## GeC3O8 (space group C2), N substituting for O (site 4 of 4), 6.25% N
PBE+D3(BJ) results
computed largest gap near EF: 3.294 eV
computed energy separation between the highest filled and lowest empty states: 0.625 eV

## GaAl₂N₃ (space group P3m1)
PBE+D3(BJ) results
computed largest gap near EF: 2.985 eV
computed energy separation between the highest filled and lowest empty states: 2.985 eV
observed: GaAl2N3 (alloy, P63mc): band gap 4.87 eV (film, optical transmittance and reflectance)

## Ga₈Se₇S (space group P3m1), neutral interstitial Se, 48 atoms/cell
HSE06@PBE results
computed largest gap near EF: 1.567 eV
computed energy separation between the highest filled and lowest empty states: 1.567 eV

## Li₆F₅Cl (space group P2/m), substitutional O impurity at the F site (site 2 of 3), 1 in every 10 substituted
DFT (PBE) results
computed largest gap near EF: 5.247 eV
computed energy separation between the highest filled and lowest empty states: 0.000 eV

## Li₂BiAsO₆ (space group R3), neutral interstitial Bi, 40 atoms/cell
HSE06@PBE results
computed largest gap near EF: 2.115 eV
computed energy separation between the highest filled and lowest empty states: 1.082 eV
total spin magnetic moment of the cell: 1 Bohr magnetons
maximum atom-resolved spin moment: 0.147 Bohr magnetons

## In₃P₂As (space group Imm2)
hybrid DFT (HSE06) results
computed largest gap near EF: 0.998 eV
computed energy separation between the highest filled and lowest empty states: 0.998 eV

## HfZrS₃Se (space group P3m1)
hybrid DFT (HSE06) results
computed largest gap near EF: 1.109 eV
computed energy separation between the highest filled and lowest empty states: 1.109 eV

## Ga₃Al₃P₅As (space group Pmm2)
HSE06+D3(BJ) results
computed largest gap near EF: 2.156 eV
computed energy separation between the highest filled and lowest empty states: 2.156 eV

## GeSi2N4 (space group Pm), S substituting for N (site 5 of 8), 1 in 16
DFT (PBEsol) results
computed largest gap near EF: 1.750 eV
computed energy separation between the highest filled and lowest empty states: 0.292 eV

## SiO2 (space group P6322), neutral O vacancy (site 1 of 2), 36-atom cell
DFT (PBEsol) results
computed largest gap near EF: 5.331 eV
computed energy separation between the highest filled and lowest empty states: 5.331 eV
observed: undoped SiO2 (quartz, P3121): band gap 9.0 eV (approximate)

## Zn₂SeTe (space group R3m), neutral Te-on-Se antisite, 28-atom supercell under +0.5% (0001) biaxial strain ({111} of the parent cubic lattice)
DFT (LDA) results
computed largest gap near EF: 0.647 eV
computed energy separation between the highest filled and lowest empty states: 0.647 eV
observed: undoped ZnSe0.5Te0.5 (alloy, F-43m): band gap 2.3 eV

## Sn₂S₃Se (space group P3m1), substitutional P impurity at the Se site (site 2 of 2), 16.7% P substitution
r²SCAN+D3(BJ) results
remark: doubtful: the moment doesn't fit the electron count, so bands are partly filled on this k-mesh
computed largest gap near EF: 0.525 eV
computed energy separation between the highest filled and lowest empty states: 0.000 eV

## HfSnS₄ (space group P3̄m1), substitutional vanadium impurity at the Sn site, 1 in every 4 substituted
HSEsol results
computed largest gap near EF: 0.864 eV
total spin magnetic moment of the cell: 1 Bohr magnetons
maximum atom-resolved spin moment: 1.153 Bohr magnetons

## Mo₂Se₃Te (space group P3m1)
rSCAN results
computed largest gap near EF: 0.676 eV
computed energy separation between the highest filled and lowest empty states: 0.676 eV
observed: Mo2Se3Te (alloy, P63/mmc): optical gap 1.42 eV (1 layer, photoluminescence peak)

## CaCdBi4O12 (space group Pm), neutral O vacancy (site 2 of 8), 36-atom cell
HSEsol results
computed largest gap near EF: 0.994 eV
computed energy separation between the highest filled and lowest empty states: 0.994 eV

## SnC (space group P6₃mc), substitutional N impurity at the C site (site 2 of 3), 1 in every 24 substituted
DFT (PBEsol) results
remark: doubtful: the moment doesn't fit the electron count, so bands are partly filled on this k-mesh
computed largest gap near EF: 0.306 eV
computed energy separation between the highest filled and lowest empty states: 0.000 eV